Computed values

Crystal, Symmetry, System, Method, Remark, Result, measured
CuFe2Se4, C2/m, -, PET-OMat-S (machine-learned potential), -, lowest Γ-point phonon frequency excluding acoustic modes (imaginary reported as negative) 60.13 1/cm, -
Sc6TeSe, Amm2, +2% isotropic strain within the (001) plane, DFT-r2SCAN, "doubtful: the average over energy may be far from the value at the Fermi level itself, and can even change the other way", density of states within about 0.2 eV of the Fermi energy 1.129 states/eV per atom, -
NaFeAlH6, P312, +0.75% biaxial strain in the (0001) plane, DFT-HSE06, doubtful, directionally averaged hole effective mass (harmonic mean) 7.182 m₀, -
ZrTi5S8, Cmmm, -3% uniaxial strain along [001], DFT-PBEsol, -, calculated band gap 0.00 eV, -
HfTa3SiC2, Cmcm, -, MACE-MPA-0 (machine-learned potential), -, "Hill shear modulus 103.3 GPa; E_VRH 273.5 GPa; ν_H 0.324; aggregate compressional wave velocity V_P 5.484 km s⁻¹; speed of sound (shear waves, polycrystal) 2.801 km s⁻¹; Θ_D (elastic) 388.2 K", -
yttrium scandium gallium nitride (Y6ScGaN8), P2/m, -1.5% isotropic strain within the (001) plane, DFT-PBEsol, doubtful: the gap is so narrow that the bands may be inverted, directionally averaged hole effective mass (harmonic mean) 0.348 m₀, -
scandium antimonide (ScSb2), P4/nmm, -, DFT-PBEsol, -, D_calc 6.646 g/cm3; average distance from each atom to its closest neighbor 2.985 Å; lattice parameter a 4.080 Å; unit cell dimension c 8.662 Å; average nearest-neighbor distance at the 9-coordinate Sc site 3.064 Å, -
Nb2RuCu3, P63/mmc, -, PET-OMat-S (machine-learned potential), -, "elastic tensor component C44 64.42 GPa; ν_H 0.355; aggregate compressional wave velocity V_P 5.316 km s⁻¹; speed of sound (shear waves, polycrystal) 2.521 km s⁻¹; Θ_D (elastic) 348.3 K", -
NaRbLa2O4, P-6m2, -, MACE-MPA-0 (machine-learned potential), doubtful: the cell is unstable against strain in DFT, Hill shear modulus 15.97 GPa; E_VRH 44.12 GPa; elastic tensor component C11 146.8 GPa; elastic tensor component C12 64.48 GPa; elastic tensor component C13 21.40 GPa; elastic tensor component C33 85.58 GPa, -
Nb3Ag intermetallic, Pm-3n, -, DFT-PBEsol, -, density of states within about 0.2 eV of the Fermi energy 1.454 states/eV per atom; Hill shear modulus 58.12 GPa; E_VRH 157.5 GPa; elastic tensor component C11 319.2 GPa; elastic tensor component C12 112.2 GPa; elastic tensor component C44 38.71 GPa, -
C8H4N2S2, P21/c, at 4.5 GPa, r²SCAN+D4, -, V/N 9.7 Å³ per atom, "C8H4N2S2 (P21/c) at ambient pressure: volume = 11.69 Å³/atom (153 K, diffraction)"
TaRuAgO6, P312, -, rMS-RPBEl, -, net magnetic moment μ 0.22 μB/atom, -
Sb2S3, R-3c, -, DFT-PBEsol, doubtful: it relaxed to a cell whose proportions differ from the given one's by over 8%, optical absorption threshold at 10 per micron 1.264 eV; reflectivity at 589 nm 50.78 %; refractive index at 589 nm 4.662; imaginary part of the refractive index at 589 nm 2.415; refractive index at 193 nm 1.297; imaginary part of the refractive index at 193 nm 1.788, "Sb2S3 (Pnma): refractive index = 3.308 (at 1550 nm, crystalline state, ellipsometry)"
cubic ScB12, -, 4.5 GPa, DFT-r2SCAN, -, V/N 7.7 Å³ per atom, ScB12 (Fm-3m) at ambient pressure: volume = 7.80 Å³/atom (diffraction)
Pt2Al3 intermetallic, P-3m1, uniaxial [0001] strain of -1.2%, WC, -, density of states within about 0.2 eV of the Fermi energy 0.177 states/eV per atom, -
Cu2ZnGeSe4, C2, -, PET-MAD-S 1.6 (machine-learned potential), -, energy relative to the ordered I-42m structure -0.964 meV per atom, -